DFT results

LDA predicts that Li₂IrBr₂Cl₄ in P1̄, #2 (+2% isotropic strain within the (001) plane) has a density of states within about 0.2 eV of the Fermi energy of 0.745 states/eV per atom.

AM05 predicts that CaO2 in Fm-3m (remark: doubtful: a missing or small moment may come from starting with too little spin, or none) has a density of states within about 0.2 eV of the Fermi energy of 2.007 states/eV per atom and an average Fermi velocity of 2.115 10⁵ m/s.

GGA-PBEsol predicts that Sr₃Zn₄Si₂ in C2/m, #12 has a density of states within about 0.2 eV of the Fermi energy of 0.447 states/eV per atom.

GGA-PBEsol gives Co₂AgCu₃ in P4/mmm, #123 a density of states within about 0.2 eV of the Fermi energy of 0.911 states/eV per atom, a spin polarisation of the electronic states near the Fermi level of -70.19 % and a largest single-site spin moment (m_max) of 1.634 Bohr magnetons.

r2SCAN+D3(BJ)-ATM+SOC gives LaYSbBi in R3m, #160 a density of states within about 0.2 eV of the Fermi energy of 0.135 states/eV per atom.

r2SCAN+rVV10 gives Ni3C in P6322 (+1.5% biaxial strain in the (10-10) plane) a density of states within about 0.2 eV of the Fermi energy of 0.618 states/eV per atom.

r²SCAN predicts that NiRuGe₂ in P2₁/m, #11 has a density of states within about 0.2 eV of the Fermi energy of 0.441 states/eV per atom.

MGGAC predicts that SbSO in I4/mmm, #139 (pressurized to 6 GPa) has a density of states within about 0.2 eV of the Fermi energy of 0.070 states/eV per atom.

r²SCAN gives CuNiO₂ in I4₁22, #98 (+2% isotropic strain within the (100) plane) a density of states within about 0.2 eV of the Fermi energy of 0.638 states/eV per atom and an avg. in-plane stress (+ = tension) of 4.278 GPa.

LDA gives In4Cd3 in R-3m (at 4.5 GPa) (remark: doubtful) a density of states within about 0.2 eV of the Fermi energy of 0.377 states/eV per atom.

WC predicts that Al₃Te₂Se₂ in C2/m, #12 (-0.75% isotropic strain within the (100) plane) has a density of states within about 0.2 eV of the Fermi energy of 0.210 states/eV per atom, an E(ε) − E(0) of 0.869 meV per atom and an avg. in-plane stress (+ = tension) of -0.817 GPa.

SCAN predicts that Mg₃RuPd₂Pb₃ in P6̄2m, #189 (constrained to the Mg₃RuPd₂Sn₃ lattice) has a density of states within about 0.2 eV of the Fermi energy of 0.410 states/eV per atom.

GGA-PBEsol predicts that Ta₄Mn in I4/m, #87 has a density of states within about 0.2 eV of the Fermi energy of 0.844 states/eV per atom.

WC predicts that CaMg₂Ag₄ in I4/mmm, #139 (constrained to the BaMg₂Ag₄ lattice) (remark: doubtful) has a density of states within about 0.2 eV of the Fermi energy of 0.352 states/eV per atom.

r²SCAN gives MnAuNiAl in Pmmm, #47 (remark: not the ground state; doubtful: it relaxed to a cell whose proportions differ from the given one's by over 8%) a density of states within about 0.2 eV of the Fermi energy of 0.535 states/eV per atom, an average Fermi velocity of 5.082 10⁵ m/s, a spin polarisation of the electronic states near the Fermi level of -35.72 %, a shear modulus (VRH average) of 45.68 GPa, a Hill-averaged Young's modulus of 123.8 GPa and a largest single-site spin moment (m_max) of 3.989 Bohr magnetons.

r2SCAN+D3(BJ) gives NbV₂Se₄Te₂ in P3m1, #156 a density of states within about 0.2 eV of the Fermi energy of 0.382 states/eV per atom, a spin polarisation of the electronic states near the Fermi level of 15.69 % and a largest single-site spin moment (m_max) of 1.158 Bohr magnetons.

r2SCAN+rVV10 predicts that Si₃Ru₂C₂N₃ in R3m, #160 (pressurized to 16 GPa) has a density of states within about 0.2 eV of the Fermi energy of 0.356 states/eV per atom.

PBEsol+SOC gives GdO₂ in P4₂/mnm, #136 a density of states within about 0.2 eV of the Fermi energy of 0.852 states/eV per atom, a largest single-site spin moment (m_max) of 6.532 Bohr magnetons, a largest single-atom μ_orb (magnitude) of 0.038 Bohr magnetons and an E − E(C2/m) of 373.2 meV per atom.

HISS predicts that Heusler MnCo₂Ge ((111) in-plane biaxial strain of +2%, no out-of-plane cell relaxation) has a density of states within about 0.2 eV of the Fermi energy of 0.316 states/eV per atom, a spin polarisation of the electronic states near the Fermi level of -44.21 % and a largest single-site spin moment (m_max) of 4.259 Bohr magnetons. Measurements on unstrained MnCo2Ge (Fm-3m) find an ordered moment of 3.61 μB (for Mn, spin moment, neutron scattering).

LDA gives Zr4MnPdP2 in Pm a density of states within about 0.2 eV of the Fermi energy of 0.874 states/eV per atom, a spin polarisation of the electronic states near the Fermi level of -5.38 % and a largest single-site spin moment (m_max) of 1.237 Bohr magnetons.

GGA-PBEsol gives MnCu₃Zn₄ in P4/mmm, #123 (-1.5% isotropic strain within the (100) plane) a density of states within about 0.2 eV of the Fermi energy of 0.347 states/eV per atom, a spin polarisation of the electronic states near the Fermi level of -21.30 %, a largest single-site spin moment (m_max) of 2.653 Bohr magnetons, an E(ε) − E(0) of 3.458 meV per atom and an avg. in-plane stress (+ = tension) of -3.059 GPa.

r²SCAN predicts that InAl₂GaN₃As in Pm, #6 has a density of states within about 0.2 eV of the Fermi energy of 0.043 states/eV per atom.

vdW-DF2 predicts that ZrW₂VC₄ in C2/m, #12 has a density of states within about 0.2 eV of the Fermi energy of 0.462 states/eV per atom.

LDA (VWN) gives KScRu₂O₆ in P4/mmm, #123 a density of states within about 0.2 eV of the Fermi energy of 0.552 states/eV per atom.

r²SCAN gives NiPt in Pmma, #51 (pressurized to 3 GPa) a density of states within about 0.2 eV of the Fermi energy of 0.913 states/eV per atom, an average Fermi velocity of 3.555 10⁵ m/s, a spin polarisation of the electronic states near the Fermi level of -62.85 % and a largest single-site spin moment (m_max) of 0.937 Bohr magnetons. In experiments on Ni0.5Pt0.5 (alloy, Fm-3m) at ambient pressure, the ordered moment is 0.28 μB (for Ni, magnetic diffuse neutron scattering).

r²SCAN predicts that ordered W₀.₅Mo₀.₅IrCo₂ in Amm2, #38 has a density of states within about 0.2 eV of the Fermi energy of 0.487 states/eV per atom, a spin polarisation of the electronic states near the Fermi level of 15.18 %, a shear modulus (VRH average) of 148.7 GPa, a Hill-averaged Young's modulus of 378.6 GPa, a largest single-site spin moment (m_max) of 1.275 Bohr magnetons and a Poisson's ratio (Hill) of 0.273.

optB86b-vdW predicts that YLuAu6 in Pmm2 has a density of states within about 0.2 eV of the Fermi energy of 0.332 states/eV per atom.

GGA-PBEsol predicts that LaPtGeN in P4/nmm, #129 has a density of states within about 0.2 eV of the Fermi energy of 0.350 states/eV per atom.

r²SCAN predicts that AlBi₂Se₄ in R3̄m, #166 has a density of states within about 0.2 eV of the Fermi energy of 0.311 states/eV per atom.

N12 predicts that UV₂ in Fd3̄m, #227 has a density of states within about 0.2 eV of the Fermi energy of 2.103 states/eV per atom.

MS-B86bl gives Pt₂CuAl₄ in C2/m, #12 a density of states within about 0.2 eV of the Fermi energy of 0.295 states/eV per atom.

HSE predicts that Rh₃AgCu₄ in Cm, #8 has a density of states within about 0.2 eV of the Fermi energy of 0.664 states/eV per atom.